Calculated properties

formula  symmetry  functional  result  observed
C1 Si7  P-43m, cubic  r2SCAN  isotropic Poisson ratio (VRH) 0.206; empirically estimated Vickers hardness 12.50 GPa; polycrystalline longitudinal sound velocity 9.447 km s⁻¹; polycrystalline transverse sound velocity 5.746 km s⁻¹; Debye temperature ΘD from the average sound velocity 731.2 K  -
vacancy-ordered double perovskite cesium hafnium chloride  -  PBEsol  isotropic Poisson ratio (VRH) 0.277; polycrystalline longitudinal sound velocity 2.433 km s⁻¹; polycrystalline transverse sound velocity 1.352 km s⁻¹; Debye temperature ΘD from the average sound velocity 144.2 K  -
cubic gallium arsenide  -  PBEsol  isotropic Poisson ratio (VRH) 0.242; empirically estimated Vickers hardness 6.518 GPa; polycrystalline longitudinal sound velocity 4.896 km s⁻¹; polycrystalline transverse sound velocity 2.857 km s⁻¹; Debye temperature ΘD from the average sound velocity 333.2 K  Poisson's ratio 0.24, Knoop hardness 750 kgf/mm² (cubic, 298 K), longitudinal speed of sound 5.24 km/s, transverse speed of sound 3.35 km/s (single crystal, 300 K, piezoelectrically active shear mode), Debye temperature 344 K (0 K)
Cd1 La2 S4  Fd-3m, cubic  PBE  isotropic Poisson ratio (VRH) 0.345; polycrystalline longitudinal sound velocity 4.291 km s⁻¹; polycrystalline transverse sound velocity 2.088 km s⁻¹; Debye temperature ΘD from the average sound velocity 226.9 K  -
pyrite-type ruthenium disulfide  Pa-3, cubic  PBE  isotropic Poisson ratio (VRH) 0.214; polycrystalline longitudinal sound velocity 7.426 km s⁻¹; polycrystalline transverse sound velocity 4.477 km s⁻¹; Debye temperature ΘD from the average sound velocity 597.6 K  -
rock-salt scandium nitride  -  r2SCAN  isotropic Poisson ratio (VRH) 0.187; polycrystalline longitudinal sound velocity 10.12 km s⁻¹; polycrystalline transverse sound velocity 6.281 km s⁻¹; Debye temperature ΘD from the average sound velocity 914.3 K  Debye temperature 721 K
FeSi-type RuSi  P213  PBEsol  isotropic Poisson ratio (VRH) 0.292; polycrystalline longitudinal sound velocity 6.758 km s⁻¹; polycrystalline transverse sound velocity 3.660 km s⁻¹; Debye temperature ΘD from the average sound velocity 518.5 K  -
zinc-blende aluminum antimonide  -  PBE  isotropic Poisson ratio (VRH) 0.257; empirically estimated Vickers hardness 4.342 GPa; polycrystalline longitudinal sound velocity 4.638 km s⁻¹; polycrystalline transverse sound velocity 2.654 km s⁻¹; Debye temperature ΘD from the average sound velocity 281.8 K  Poisson's ratio 0.33 (zincblende), Knoop hardness 4 GPa, longitudinal speed of sound 4.85 km/s (298 K), transverse speed of sound 2.84 km/s, Debye temperature 292 K